Formula, Space group, Case, Theory, Remark, Result, expt.
SiPS3, -, isolated sheet, DFT-PBE, -, mean distance to the nearest neighbour 2.133 Å; height between the outermost atoms 3.514 Å; lattice constant a 6.281 Å; mean distance from the Si site to its 6 nearest neighbours 2.804 Å, -
Sc2Bi2AsCl, P3m1, -, r2SCAN+D3(BJ), -, calculated band gap 0.00 eV, -
Ag2AuSn, Pmmn, -, DFT-PBEsol, -, density 12.08 g/cm³; mean distance to the nearest neighbour 2.900 Å; lattice constant a 4.763 Å; lattice constant b 5.851 Å; lattice constant c 5.241 Å; mean distance from the Au site to its 12 nearest neighbours 2.955 Å, -
Ge2Ga2Te5, P-3m1, -, rev-vdW-DF2, -, volume 27.2 Å³ per atom, -
fcc Ir, Fm-3m, -, DFT-PBE, -, bulk modulus 349 GPa, "bulk modulus 341 GPa (fcc, 300 K, neon pressure medium, to 70 GPa, XRD compression)"
SrMgSe2, R-3m, -1.5% (0001) biaxial strain, PBEsol+D3, -, volume 24.0 Å³ per atom, -
NaAgGa2S4, C2/m, pressure: 1 GPa, PET-OMat-S (machine-learned potential), -, volume 18.5 Å³ per atom, -
K3RbSeO4, R3m, -, rev-vdW-DF2, -, calculated smallest direct gap 1.591 eV, -
ordered GeS0.5Se0.5, Pmn2_1, -, DFT-r2SCAN, -, hole mass (harmonic mean over directions) 0.297 m_e, -
TiNbSi4, F222, -, DFT (LDA), -, lattice constant a 4.757 Å; lattice constant b 8.211 Å; lattice constant c 8.543 Å; density 5.038 g/cm³; mean distance to the nearest neighbour 2.524 Å, -
ordered Hf0.5Zr0.5S2, P-4m2, -, DFT (LDA), -, lowest optical phonon at the zone centre (negative if imaginary) -60.54 cm⁻¹, -
Mg3As2, Pn-3m, -, GLLB-SC, -, calculated smallest direct gap 2.116 eV, "Mg3As2 (cubic, Ia-3): band gap 2.6 eV"
Sc3Y2N5, I4/mmm, -, DFT-PBEsol, -, formation energy -1.95 eV per atom, -
Al2SiO5, C2/c, -, HSE06@PBE, -, calculated band gap 7.94 eV, "Al2SiO5 (Pnma): band gap 9.1 eV (single crystal, XPS valence edge plus core-level electron energy loss onset)"
HfZrSnSe6, P3m1, -, DFT-HSE06, -, calculated smallest direct gap 1.624 eV, -
AgVO3, Fd-3m, keeping the AgTaO3 lattice, DFT-r2SCAN, -, electron effective mass 0.52 electron masses, -
Bi2Te, P-3m1, "+1.5% equibiaxial strain in (0001), other strain components zero", PBE+D3, doubtful, density of states within about 0.4 eV of the Fermi level 0.568 states/eV per atom, -
PdMnBO4, Pnma, -, DFT-r2SCAN, -, largest spin moment on one atom 3.940 μB, -
WSSe, -, "isolated sheet, under an in-plane biaxial strain of +0.75%", DFT-PBE, doubtful, electron affinity 4.20 eV, -
ordered ZnS0.5Se0.5, P3m1, pressure: 3 GPa, GW (G0W0 from PBEsol), -, calculated band gap 2.44 eV, -
CuSe, Cmcm, +2.25% uniaxial strain along [001], DFT-PBE, -, volume 20.6 Å³ per atom, unstrained CuSe (P63/mmc): volume 19.31 Å³/atom (diffraction)
MgTiAgTl, F-43m, keeping the MgHfAgTl lattice, DFT-PBEsol, -, calculated band gap 0.00 eV, -
AgCuIn, Cm, +2% (001) biaxial strain, DFT-PBEsol, -, lattice constant a 13.71 Å; lattice constant b 4.557 Å; lattice constant c 7.798 Å; density 9.608 g/cm³; mean distance to the nearest neighbour 2.682 Å; shortest distance from Cu to its first shell of neighbours 2.602 Å, -
In2GaBN4, Pm, -, SevenNet-0 (machine-learned potential), -, formation energy -0.09 eV per atom, -
ZrV2SSe5, P3m1, -2.4% (0001) biaxial strain, PBE+D3(BJ), -, magnetic moment 0.17 μB per atom, -
rock-salt HfC, Fm-3m, -, DFT-PBEsol, -, volume 12.3 Å³ per atom, -
Au2AgIn3Sn6, Cm, -, vdW-DF-cx, -, density of states within about 0.4 eV of the Fermi level 0.414 states/eV per atom, -
ordered WTe0.5Se1.5, -, isolated sheet, optB88-vdW, doubtful, electron affinity 3.93 eV, -
ordered Sr0.5Ca0.5AlO3, P4/mmm, "uniaxial [001] strain of +1.5%, laterally clamped", DFT (LDA), -, density of states within about 0.2 eV of the Fermi level 0.645 states/eV per atom, -
La2Au4AgAl, R-3m, -, PW91, -, volume 22.1 Å³ per atom, -
cubic perovskite BaMoO3, Pm-3m, pressure: 5 GPa, WC, -, density of states within about 0.2 eV of the Fermi level 0.374 states/eV per atom, -
VMn3O8, Pmmm, +1% (010) biaxial strain, DFT (LDA), -, density of states within about 0.4 eV of the Fermi level 0.355 states/eV per atom; spin polarisation near the Fermi level 6.71 %; largest spin moment on one atom 2.520 μB, -